Computed values

Crystal  Space group  System  Functional  Remark  Result  lab value
FeCo2Ga  Fm-3m  at 6 GPa  WC  -  calculated energy band gap 0.00 eV  FeCo2Ga (Fm-3m) at ambient pressure: band gap = 0 eV (metallic, no gap)
C2H8ClN5O  P-1, #2  -  HSE06+D3  -  mean atomic volume 9.5 Å3/atom  volume = 9.67 Å³/atom (120 K, diffraction)
Sn3Bi2Se3Te3  C2/m, #12  -  r2SCAN  -  E_f -0.26 eV/atom  -
MoIr  Pnma, #62  -2% [001] uniaxial strain  r2SCAN  -  mean atomic volume 14.7 Å3/atom  unstrained MoIr (Pmma): volume = 14.64 Å³/atom (diffraction)
MoCo  Pm-3m  on the lattice of TiCo  PBEsol  -  magnetic moment per atom 0.87 μ_B/atom  -
Pb3SnO  Pm-3m, #221  -  PBEsol  -  lowest optical-branch frequency at the BZ center (negative for an imaginary mode) 31.65 cm^-1  -
AuPO2  Pm, #6  -  r2SCAN+rVV10  doubtful: it includes the strain energy of another functional's geometry  E_f -1.26 eV/atom  -
wurtz-kesterite Ag2ZnSiS4  -  +3% [010] uniaxial strain  r2SCAN  -  harmonic mean of the directional hole effective masses 0.915 m0; energy relative to the unstrained structure 3.179 meV atom⁻¹; σ (uniaxial, tension positive) 1.712 GPa  -
Hf2MnIn  P4/mmm, #123  -  AM05  -  lowest optical-branch frequency at the BZ center (negative for an imaginary mode) 72.17 cm^-1  -
Sn3S4Te2  P3m1, #156  at the lattice parameters of Zr3S4Te2  r2SCAN+D3(BJ)  -  DOS within ~0.2 eV of E_F 0.235 states/eV per atom  -
Na3ScCl6  R3  -  PET-OMat-S (machine-learned potential)  -  E_f -2.11 eV/atom  -
VAu4  C2/m, #12  -2.4% biaxial (001) strain at constant perpendicular cell length  PBEsol  -  nearest-neighbor distance averaged over all atoms 2.748 Å; minimum first-shell coordination distance d_min of V 2.756 Å; maximum distance from V to its first-shell neighbors 2.856 Å  -